Simulation summary

- sodium copper fluoride (Na2CuF4) in #14: r2SCAN meta-GGA linear pressure coefficient of Eg -44.5 meV/GPa, calculated volume deformation potential of the band gap aV 2.34 eV, calculated hydrostatic deformation potential of the lowest direct gap (dE/d ln V) 2.34 eV, normalized volume derivative of the magnetic moment, (V/M)(dM/dV) 0.07, bulk modulus 52.7 GPa [expt.: bulk modulus 46.1 GPa (neutron powder diffraction to 5 GPa)]
- MnCrTi(PO4)3 in #161: r2SCAN+U linear pressure coefficient of Eg -3.2 meV/GPa, calculated volume deformation potential of the band gap aV 0.47 eV, calculated hydrostatic deformation potential of the lowest direct gap (dE/d ln V) 0.23 eV, normalized volume derivative of the magnetic moment, (V/M)(dM/dV) 0.10, bulk modulus 146 GPa
- iron titanium telluride (FeTiTe3) in #11: r2SCAN+rVV10 linear pressure coefficient of Eg -76.4 meV/GPa, calculated volume deformation potential of the band gap aV 1.81 eV, calculated hydrostatic deformation potential of the lowest direct gap (dE/d ln V) 1.57 eV, normalized volume derivative of the magnetic moment, (V/M)(dM/dV) 0.39, bulk modulus 23.7 GPa
- SrP7 in P21/c: r2SCAN meta-GGA linear pressure coefficient of Eg -31.3 meV/GPa, calculated volume deformation potential of the band gap aV 1.25 eV, calculated hydrostatic deformation potential of the lowest direct gap (dE/d ln V) 1.14 eV, bulk modulus 40.1 GPa
- tetragonal MnV2O4 in #88: r2SCAN+U linear pressure coefficient of Eg -6.5 meV/GPa, calculated volume deformation potential of the band gap aV 1.13 eV, calculated hydrostatic deformation potential of the lowest direct gap (dE/d ln V) 1.47 eV, normalized volume derivative of the magnetic moment, (V/M)(dM/dV) 0.21, bulk modulus 175 GPa
- Li2O2 in P42/mnm: r2SCAN meta-GGA linear pressure coefficient of Eg 14.4 meV/GPa, calculated volume deformation potential of the band gap aV -0.74 eV, calculated hydrostatic deformation potential of the lowest direct gap (dE/d ln V) -0.90 eV, bulk modulus 51.5 GPa [expt.: Li2O2 (P63/mmc): bulk modulus 94.77 GPa (powder, synchrotron XRD in a diamond anvil cell to 57 GPa)]
- molybdenum(IV) oxide in #160: r2SCAN+U+rVV10 linear pressure coefficient of Eg -10.8 meV/GPa, calculated volume deformation potential of the band gap aV 0.59 eV, calculated hydrostatic deformation potential of the lowest direct gap (dE/d ln V) 1.41 eV, bulk modulus 54.3 GPa
- silver copper aluminum fluoride (AgCuAlF6) in #163: r2SCAN meta-GGA linear pressure coefficient of Eg -54.7 meV/GPa, calculated volume deformation potential of the band gap aV 2.77 eV, calculated hydrostatic deformation potential of the lowest direct gap (dE/d ln V) 2.52 eV, normalized volume derivative of the magnetic moment, (V/M)(dM/dV) 0.20, bulk modulus 50.6 GPa
- strontium magnesium bismuth phosphide (Sr2MgBiP) in #36: r2SCAN+rVV10 linear pressure coefficient of Eg -48.4 meV/GPa, calculated volume deformation potential of the band gap aV 1.88 eV, calculated hydrostatic deformation potential of the lowest direct gap (dE/d ln V) 1.37 eV, bulk modulus 38.8 GPa
- europium thulium copper sulfide (EuTmCuS3) in #63: r2SCAN meta-GGA (remark: 4f levels left out; 4f moments left out) linear pressure coefficient of Eg -36.1 meV/GPa, calculated volume deformation potential of the band gap aV 2.28 eV, calculated hydrostatic deformation potential of the lowest direct gap (dE/d ln V) 0.58 eV, normalized volume derivative of the magnetic moment, (V/M)(dM/dV) 0.02, bulk modulus 63.0 GPa
- strontium magnesium cobalt oxide (Sr3MgCoO6) in #15: r2SCAN+U linear pressure coefficient of Eg -15.8 meV/GPa, calculated volume deformation potential of the band gap aV 1.95 eV, normalized volume derivative of the magnetic moment, (V/M)(dM/dV) 1.20, bulk modulus 124 GPa
- gallium rhodium oxide (GaRhO3) in #148: r2SCAN meta-GGA linear pressure coefficient of Eg 14.1 meV/GPa, calculated volume deformation potential of the band gap aV -3.31 eV, calculated hydrostatic deformation potential of the lowest direct gap (dE/d ln V) -3.35 eV, bulk modulus 235 GPa